Simulation summary

Formula & Space group & Theory & Volume [Å³ per atom] & experimental value \\
\hline
Ir2BiSb5 & C2/m & r2SCAN+rVV10 & 26 & - \\
Li10Mg3Zn7N10 & P-4m2 & r2SCAN & 10 & - \\
CaSn3O7 & #2 & r2SCAN & 13 & - \\
La2O3 & R-3c & r2SCAN+rVV10 & 17 & La2O3 (Ia-3): volume 18.62 Å³/atom (diffraction) \\
La2OSeF2 & #176 & r2SCAN & 19 & - \\
CsRb2VSe3S & #62 & r2SCAN+rVV10 & 33 & - \\
KTi7C26S14 & #143 & r2SCAN+rVV10 & 16 & - \\
ZrPt5Si & #123 & r2SCAN & 16 & - \\
AgZn2(AsO4)2 & #2 & r2SCAN & 13 & - \\
Ba2TiS4 & Pnma & r2SCAN & 28 & volume 27.27 Å³/atom (diffraction) \\
NaAgAl2F8 & #38 & r2SCAN & 12 & - \\
NiCuBe2 & #225 & r2SCAN & 9 & - \\